The neutral point defect Re_Na (next to 4 As, 4 Na, 1 P and 4 Re) in Na2Re2AsP (P4mm, #99) (under +3% of biaxial strain in the (001) plane, 24-atom cell, from the pure elements) was studied in PET-MAD-S 1.6 (machine-learned potential), where its defect formation energy equals 3.19 eV. The (111) face of thallium tungsten chloride Tl2WCl6 (Fm-3m, #225) (11.6 Å film) was studied in r²SCAN+SOC (remark: doubtful: it includes the strain energy of another functional's geometry), where its surface energy σ equals 0.08 J/m^2. Hf2TiGeO8 (P2, #3) was studied in DFT-PBE, where its excess enthalpy over a mechanical mixture of P2/c HfTiO4 and P2/c HfGeO4 equals -4.261 meV atom⁻¹. Within BLYP, Al3In3SbAs4P (Cm, #8) is found to have a m_h* (harmonic average over directions) of 0.180 m₀. MgGe2ZnO4 (Cmmm) was studied in DFT-PBE, where its average distance from Ge to its 6 nearest neighbors equals 2.299 Å. A neutral Ba vacancy in BaAu2O4 (I41/a) (28-atom cell) was studied in DFT (LDA), where its net spin magnetization integrated over the cell equals 1.956 Bohr magnetons and its highest spin moment of any atom equals 0.116 Bohr magnetons. A slab model of the (001) surface of intermetallic Ag2CuAl2 (about 9 Å thick ({110} on the underlying tetragonal axes), with Pt for the outermost Ag) was studied in LDA (VWN), where its calculated energy band gap equals 0.00 eV. WZ AlAs (11-20) (8.0 Å film) was studied in DFT-PBEsol, where its mean nearest-neighbor separation equals 2.427 Å, its height difference between the highest and lowest nuclei in the film equals 6.455 Å and its shortest interatomic distance equals 2.407 Å. Within DFT-PBE, C (10-11) (R-3, #148) (4.0 Å film, hydrogen-capped) is found to have a conduction band minimum below the vacuum level of 0.49 eV. Pb4HfSnSb2O13 (Cm) was studied in DFT-PBE (remark: doubtful: it includes the strain energy of another functional's geometry), where its ΔE_f equals -1.68 eV/atom. Within DFT-PBE, CsCl-type CsI (110) (6.6 Å film) is found to have a surface energy σ of 0.10 J/m^2. A 2D sheet of PTeAsSe2 (Cm, #8) (2 layers) was studied in PBE+D3(BJ), where its calculated energy band gap equals 0.21 eV. Within DFT-PBEsol, the (100) surface of SiGe (I-4m2) (7.9 Å film, hydrogen-capped) is found to have a surface energy γ relative to the bulk crystal and gas-phase H2 of 0.266 J/m^2. The neutral point defect W_Al (next to 8 Al, 1 Ti and 3 W) in intermetallic TiWAl6 (C2/m, #12) (24-atom cell) was studied in SCAN, where its density of states within about 0.4 eV of the Fermi energy equals 0.459 states/eV per atom. Within PET-OMAD-S (machine-learned potential), the potassium palladium chloride K2PdCl4 (P4/mmm, #123) is found to have a cell volume per atom of 28.5 A^3/atom. Experimentally, it has a volume of 28.77 Å³/atom (diffraction). Within DFT-PBE, T′-phase Nd2CuO4 is found to have an a of 3.949 Å, a unit-cell edge length c of 12.00 Å, a density ρ of 7.385 g cm⁻³, a mean nearest-neighbor separation of 2.176 Å and a shortest interatomic distance of 1.975 Å. Experimentally, it has a = 3.944 Å (tetragonal) and a density of 7.3 g/cm³ (tetragonal).